barium tetrafluoroborate (C2/m), start: r²SCAN / GW (G₀W₀@r2SCAN) / calculated electronic band gap 13.53 eV
ordered ZnTe0.75S0.25 (P-43m) / HSE06 hybrid DFT / calculated electronic band gap 2.02 eV
Al8CoTa2 (P4/mmm) / r2SCAN meta-GGA / calculated electronic band gap 0.00 eV
Ti4CO (Imma) / r2SCAN meta-GGA / calculated electronic band gap 0.00 eV
TiCu2Se3 (C2/m) / HSE06 hybrid DFT / calculated electronic band gap 0.84 eV
Y4Zr3O12 (P1) / HSE06 hybrid DFT / calculated electronic band gap 5.89 eV
GaInMgTe4 (I-4) / HSE06 hybrid DFT / calculated electronic band gap 1.45 eV
AlCuTeSe (Cc) / HSE06 hybrid DFT / calculated electronic band gap 2.18 eV
Y2PS (R-3m) / r2SCAN meta-GGA / calculated electronic band gap 0.00 eV
GaCu2BS4 (I-42m) / HSE06 hybrid DFT / calculated electronic band gap 1.87 eV
TaSb3O8 (P-1) / HSE06 hybrid DFT / calculated electronic band gap 3.42 eV
ZrOTe (P4/nmm) / DD-RSH-CAM with spin-orbit coupling / calculated electronic band gap 1.16 eV
MgAs2O6 (P-31m) / DD-r2SCANH with spin-orbit coupling / calculated electronic band gap 6.86 eV
Ta2SrLiO6F (Imma) / HSE06 hybrid DFT / calculated electronic band gap 5.29 eV
zinc-blende magnesium telluride / DD-r2SCANH with spin-orbit coupling / calculated electronic band gap 3.85 eV [experiment: band gap = 3.4 eV (zincblende, direct, low temperature)]
K3MoO4 (Pmn21) / r2SCANh / calculated electronic band gap 1.50 eV
Bi2ReZr6 (P-62m) / GGA-PBEsol / calculated electronic band gap 0.00 eV
Sc3Sb2Te (Immm) / r2SCAN+rVV10 / calculated electronic band gap 0.00 eV
KCa2Nb3O10 (P21/m) / HSE06 hybrid DFT / calculated electronic band gap 3.50 eV [experiment: optical gap = 3.5 eV (at an unstated temperature)]
BiSbSeBr (R-3m) / HSE06 hybrid DFT (remark: without spin-orbit coupling) / calculated electronic band gap 0.56 eV
Sr5Li6 (Cmmm) / r2SCAN meta-GGA / calculated electronic band gap 0.00 eV
Ti2SrO5 (Pnma) / r2SCANh / calculated electronic band gap 4.37 eV
calcium orthovanadate (C2/m) / HSE06 hybrid DFT / calculated electronic band gap 5.12 eV [experiment: Ca3V2O8 (R3c): optical gap = 3.5 eV (fundamental absorption boundary, optical absorption)]
VHo3O6 (R-3) / HSE06 hybrid DFT (remark: 4f levels left out) / calculated electronic band gap 3.04 eV
AgZnGaTe3 (C2221) / HSE06 hybrid DFT / calculated electronic band gap 1.37 eV
nickel oxide (Fm-3m) / r2SCANh / calculated electronic band gap 4.02 eV [experiment: band gap = 3.7 eV (rock salt)]
AlInTe3 (Cc) / HSE06 hybrid DFT / calculated electronic band gap 1.62 eV
CaAg2GeSe4 (I222) / HSE06 hybrid DFT / calculated electronic band gap 0.63 eV
Bi2SnTe4 (R-3m) / r2SCAN+rVV10 (remark: without spin-orbit coupling) / calculated electronic band gap 0.70 eV
WCu2Te4 (I-42m) / an optimally tuned hybrid with spin-orbit coupling / calculated electronic band gap 0.99 eV
WVZr (Imma) / r2SCAN meta-GGA / calculated electronic band gap 0.00 eV
NbZrO4 (C2/m) / evGW0 / calculated electronic band gap 1.33 eV